LDA run on GeSi3 (P3m1), -2% biaxial strain in the (10-10) plane (remark: without LO-TO splitting) finished: highest-frequency Γ mode without LO–TO splitting = 512 1/cm; vs measured: Si0.75Ge0.25 (diamond-type random alloy, Fd-3m): highest zone-centre phonon 502 cm⁻¹ (film, 300 K, Raman scattering)
PBEsol run on dhcp aluminium finished: vt (polycrystal) = 3.300 km/s, Debye temperature from elastic constants = 434.9 K; vs measured: Al (3-layer polytype, Fm-3m): Debye temperature 394 K (calorimetric, Debye curve fitted where Cm = half of 3R); Al (phase not stated): transverse speed of sound 3.04 km/s (298 K, orientation average)
PBEsol run on Sr3Nb2S7 (C2/m), at 1 GPa finished: unit-cell parameter a = 6.713 Å, b lattice parameter = 6.710 Å, c = 12.54 Å, theoretical density = 4.109 g/cm3, mean nearest-neighbor separation = 2.550 Å
PBE run on Sb4Se3Te3 (C2) (remark: doubtful: the gap is so narrow that the bands may be crossed or inverted) finished: computed electronic band gap = 0.11 eV; vs measured: Sb2Se1.5Te1.5 (alloy): optical gap 0.09 eV (optical properties)
PBE run on CSiTaW (R3m), +2% (0001) biaxial strain finished: relative change in the (0001) interplanar spacing = -2.418 %
PBE run on CuInO2 (R-3m), on the lattice of CuRhO2 finished: computed direct gap Eg,dir = 1.111 eV
r2SCAN+D3(BJ) run on Hf3Se8Zr (C2/m), -2% (100) biaxial strain finished: unit-cell parameter a = 12.49 Å, b lattice parameter = 7.361 Å, c = 6.370 Å, theoretical density = 7.137 g/cm3, mean nearest-neighbor separation = 2.649 Å, minimum first-shell distance around Hf = 2.646 Å
r2SCAN run on AlAs2Br2Nb, 2D slab (remark: doubtful) finished: ionization energy = 5.65 eV
PBE run on C4Ta2TiV (C2/m), uniaxially strained by +1.2% along [010] finished: average volume per atom = 10.5 Å3/atom
r2SCAN+rVV10 run on Mo3ReS8 (Imm2), -1.5% (010) biaxial strain finished: average DOS within approximately ±0.4 eV of the Fermi level = 0.220 states/eV per atom
LDA run on ScHO2 (Cmc21) (remark: doubtful) finished: directionally averaged hole effective mass (harmonic mean) = 1.095 mₑ
r2SCAN run on FeHfO6Sr2 (Fm-3m), -1.6% (001) biaxial strain finished: theoretical density = 7.101 g/cm3, mean nearest-neighbor separation = 2.052 Å, minimum first-shell distance around Fe = 1.844 Å, longest Fe bond length in the first coordination shell = 1.915 Å, relative change in the (001) interplanar spacing = 1.229 %